Formula  Symmetry  Method  Result  experiment
antifluorite lithium telluride  -  DFT (r2SCAN)  volumetric mass density 3.40 g/cm3; energy relative to competing phases -254 meV per atom; energy of cohesion 3.00 eV atom⁻¹  density 3.39 g/cm³ (fluorite, X-ray), cohesive energy 2.97 eV per atom (heats of formation)
magnesium orthosilicate (Mg₂SiO₄)  I4/mmm  hybrid DFT (HSE06)  volume per atom 9.1 Å^3/atom  Mg2SiO4 (Pnma): volume 10.34 Å³/atom (diffraction)